First-principles data

At the PBE+D4 level, Ga2 N1 P1 [#115] shows a V/N of 15.5 Å³/atom.
At the PBEsol level, hexagonal tungsten carbide (-1.5% equibiaxial strain in (0001)) shows a V/N of 10.1 Å³/atom. In the lab, unstrained WC (P-6m2) shows a volume of 10.38 Å³/atom (diffraction).
According to WC, Ba1 K1 Nb1 O6 Ti1 [#216] (remark: doubtful) has a hole effective mass (harmonic mean over directions) of 1.332 mₑ.
According to r2SCAN, C2 V1 Zr1 [#166] (-3.6% [11-20] uniaxial strain, lateral dimensions fixed) has a D(E) averaged from about 0.2 eV below to about 0.2 eV above EF of 0.413 states/eV per atom and a ⟨vF⟩ of 4.311 10⁵ m/s.
According to r2SCAN, Cu2 S3 Se1 Sn1 Zn1 [#1] (under uniaxial strain of +3.6% in the [010] direction) has a ΔE vs. the undeformed cell of 4.405 meV per atom and an applied uniaxial stress (σ > 0 for tension) of 1.980 GPa.
According to MACE-MPA-0 (machine-learned potential), Ca1 Hf1 P4 Pd4 [#12] has a bulk elastic modulus of 106 GPa.
At the PBE level, Al1 B1 P2 [#156] shows a lowest zone-center optical phonon frequency (negative if imaginary) of 129.0 cm⁻¹.
At the r2SCAN level, Pb4 S1 Se1 Te2 [#123] (shear strain of +4.5% between the [001] and [110] directions) shows an average nearest-neighbor distance ⟨dNN⟩ of 3.165 Å, a smallest first-neighbour distance of sulfur of 3.165 Å and a longest center-to-vertex distance in the S coordination polyhedron of 3.168 Å.
According to r2SCAN, Bi [Im-3m] has a mass density of 11.14 g/cc, an average nearest-neighbor distance ⟨dNN⟩ of 3.433 Å, a unit-cell edge length a of 3.965 Å and an average distance from the Bi site to its 8 nearest neighbors of 3.433 Å. In experiments on Bi (A7, R-3m), the density is 9.8 g/cm³ (293 K).
According to PBE, O6 Pb1 Sr1 Ti2 [#44] has a V/N of 12.6 Å³/atom.
At the HSE06 level, R-niobium pentoxide shows a calculated Eg of 3.82 eV. As measured, Nb2O5 (amorphous) has a band gap of 3.4 eV.
At the LDA level, L12 PtCu₃ (constrained to the PtNi₃ lattice) shows a calculated Eg of 0.00 eV. In experiments on unstrained PtCu3 (ordered L1_2, Pm-3m), the band gap is 0 eV (metallic, no gap).
According to Tersoff (force field), ordered Si₀.₅Ge₀.₅ [#51] has a V/N of 21.3 Å³/atom.
According to PBE, ordered Ge₁.₅Si₁.₅N₄ [#146] (+1.5% [0001] uniaxial strain, lateral dimensions fixed) has an electron effective mass m* of 0.32 mₑ.
According to GFN1-xTB (tight binding), SnSi5 [P3m1] (-0.5% biaxial strain in the (0001) plane) (remark: without LO-TO splitting) has a highest optical phonon frequency at Γ of 469 cm⁻¹.
At the vdW-DF-cx level, Au3 Cu5 Sn8 [#164] shows a V/N of 20.4 Å³/atom.